CdCl₂ (cadmium chloride), atomically thin sheet
functional: PET-OMat-S+D3(BJ) (machine-learned potential)
formation energy: -1.3 eV atom⁻¹

Pb2Cd2Se2TeS (space group Pm), 1 + 1 superlattice
functional: RPBE
calculated VBM–CBM gap: 0.4 eV

BaPtAl (space group P-6m2, no. 187)
functional: r2SCAN
density of states within about 0.4 eV of the Fermi energy: 0.753 states/eV per atom

MnFeNi₂ (space group I-4m2, no. 119)
functional: MACE-MPA-0 (machine-learned potential)
remark: not the ground state
formation energy: 0.0 eV atom⁻¹

Ga₂AlInSb₄ (space group Pmm2, no. 25), m/n superlattice, m = 1, n = 1
functional: SevenNet-0 (machine-learned potential)
formation energy: -0.1 eV atom⁻¹

ordered In₀.₅Ga₀.₅Se, atomically thin sheet, bilayer, one layer rotated by 180°, Se directly above Se
functional: HSEsol
remark: doubtful
conduction band minimum below the vacuum level: 4.4 eV

Ti₂Sn (space group P6₃/mmc, no. 194)
functional: LDA
calculated VBM–CBM gap: 0.0 eV

chalcopyrite silver indium telluride
functional: LDA
V/N: 32 Å³/atom
expt.: volume 33.02 Å³/atom (diffraction)

LiSc (space group P4/mmm, no. 123), m/n superlattice, m = 3, n = 3
functional: LDA
calculated VBM–CBM gap: 0.0 eV

CoNi2Cu (space group P3m1)
functional: PBEsol
formation energy: 0.0 eV atom⁻¹

BaSrZn₂N₂F₂ (space group P4mm, no. 99), m/n superlattice, m = 1, n = 1
functional: PET-MAD-S 1.6 (machine-learned potential)
Hill shear modulus: 26.14 GPa
modulus of elasticity (Hill average): 70.75 GPa
maximum phonon frequency at Γ (simulation cell): 433.0 cm^-1
Poisson's ratio (Voigt–Reuss–Hill average): 0.354
longitudinal wave speed cL in a polycrystal: 4.470 km s⁻¹
transverse acoustic velocity vT in polycrystalline form: 2.127 km s⁻¹

TaS₂ (tantalum disulfide), atomically thin sheet, bilayer, one layer rotated by 180°, S directly above Ta
functional: PBE+D3(BJ)
density of states within about 0.2 eV of the Fermi energy: 0.744 states/eV per atom
adhesion energy between the two layers: 0.507 J/m^2